double perovskite Ba₂CaMoO₆ was studied in LDA, where its isotropic shear modulus μ (Hill approximation) equals 77.19 GPa, its isotropic Young's modulus in the Voigt–Reuss–Hill (VRH) scheme equals 194.8 GPa, its single-crystal elastic constant C11 equals 275.8 GPa, its single-crystal elastic constant C12 equals 66.40 GPa and its single-crystal elastic constant C44 equals 62.84 GPa.
orthorhombic BiTaO₄ (Cmmm) was studied in PW91, where its volume per atom equals 14.6 Å³ per atom. In experiments on BiTaO4 (Pnna), the volume is 13.72 Å³/atom (diffraction).
Within MS2, Heusler TaRu₂Al (Fm3̄m) (at 15 GPa) is found to have a calculated energy band gap of 0.00 eV.
tetragonal CGeSi₁₄ (P4̄2m) was studied in PBE, where its lowest Γ-point phonon frequency excluding acoustic modes (imaginary reported as negative) equals 104.2 1/cm.
trigonal Zn₂NCl (P3m1) (+1% biaxial strain in the (0001) plane) was studied in LDA (remark: without LO-TO splitting), where its ω_max(Γ) equals 626 1/cm.
orthorhombic ordered SrHf₀.₅Zr₀.₅O₃ (Pmm2) was studied in MACE-MPA-0 (machine-learned potential) (remark: without LO-TO splitting), where its ω_max(Γ) equals 780 1/cm.
Within PBEsol, cubic BaSnO₃ (Pm3̄m) (-0.5% uniaxial strain along [111]) (remark: doubtful) is found to have a calculated energy band gap of 0.81 eV. Experiment gives unstrained BaSnO3 (perovskite, Pm-3m) a band gap of 3.1 eV.
Within PBEsol, monoclinic ScInO₂Se (P2/m) is found to have a volume per atom of 16.6 Å³ per atom.
Within PET-OMAD-S+D3(BJ) (machine-learned potential), wurtzite CdSe (+3% uniaxial strain along [0001]) (remark: without LO-TO splitting) is found to have an ω_max(Γ) of 189 1/cm.
Within LDA, TiO2(B) (C2/m) (+0.8% biaxial strain in the (001) plane) (remark: doubtful) is found to have a direction-averaged hole mass mh (harmonic mean) of 3.930 mₑ. Experiment gives unstrained TiO2 (anatase, I41/amd) a hole mass of 0.8 m_e (298 K).
Within CHGNet 0.3.0 (machine-learned potential), an isolated sheet of PbI₂ (+2% biaxial strain in its plane) is found to have a lowest Γ-point phonon frequency excluding acoustic modes (imaginary reported as negative) of 21.97 1/cm.
Within GW (G0W0@LDA), Ga2AlAs3 (P3m1) is found to have a calculated energy band gap of 1.45 eV.
Within PBEsol, rock-salt CaSe (+1.5% uniaxial strain along [110], other dimensions held) is found to have a direction-averaged hole mass mh (harmonic mean) of 0.381 mₑ, a strain energy Es of 1.565 meV atom⁻¹ and an applied uniaxial stress (σ > 0 for tension) of 1.379 GPa.
Within HSE06, Ge2HfTiO6 (Pmm2) is found to have a calculated energy band gap of 2.61 eV.
tetragonal In₂CO (P4/mmm) (-1% biaxial strain in the (001) plane) was studied in PBE, where its strain along the (001) plane normal equals 0.781 %.
GeSi2O6 (C2) (+2.4% uniaxial strain along [100], other dimensions held) was studied in HSE03, where its calculated smallest direct gap equals 6.489 eV.
orthorhombic ordered Al₀.₅Ga₀.₅ (Pnma) was studied in PBE (remark: doubtful), where its density of states within about 0.2 eV of the Fermi energy equals 0.356 states/eV per atom.
monoclinic GaAlO₃ (Cm) (-2.25% biaxial strain in the (100) plane) was studied in PBEsol, where its largest Ga–ligand distance in the first coordination shell equals 2.070 Å and its strain along the (100) plane normal equals 2.674 %.
tetragonal ordered Cd₀.₅Hg₀.₅Se₀.₅Te₀.₅ (I4̄m2) was studied in PBE, where its enthalpy of formation equals -0.34 eV atom⁻¹.
orthorhombic Co₄GaGe₃ (Pmc2₁) was studied in LDA, where its density of states within about 0.4 eV of the Fermi energy equals 0.841 states/eV per atom.
tetragonal RbNaHI (P4mm) (+1% uniaxial strain along [001]) was studied in PBE+D3(BJ), where its strain energy Es equals 0.167 meV atom⁻¹ and its applied uniaxial stress (σ > 0 for tension) equals 0.275 GPa.
orthorhombic CuSnO₂ (Imma) (+2% biaxial strain in the (100) plane, other dimensions held) was studied in PBEsol, where its net spin moment equals 0.09 μB per atom.
rhombohedral YTaO₂S₂ (R3̄m) was studied in PBEsol, where its volume per atom equals 14.9 Å³ per atom.
Within SevenNet-0 (machine-learned potential), Cs2AgScCl6 (P4/mmm) is found to have a bulk modulus of 20 GPa.